formula, symmetry, case, functional, remark, directionally averaged hole effective mass (harmonic mean) [m_0], expt.
wurtzite indium monophosphide, -, +2.25% [0001]/[1-100] shear strain, r²SCAN+D3(BJ), -, 0.201, "InP (P63mc): hole mass 0.81 m_e (nanostructure, along c, magneto-photoluminescence up to 29 T)"
Hf4TiSSe9, P3m1, -, r²SCAN+D3(BJ)-ATM, -, 0.278, -
C2H4P4, Cc, -, DFT (LDA), -, 1.481, -
Ag3AlGa2S6, P31c, +0.8% [11-20] uniaxial strain, DFT-PBEsol, doubtful, 0.578, -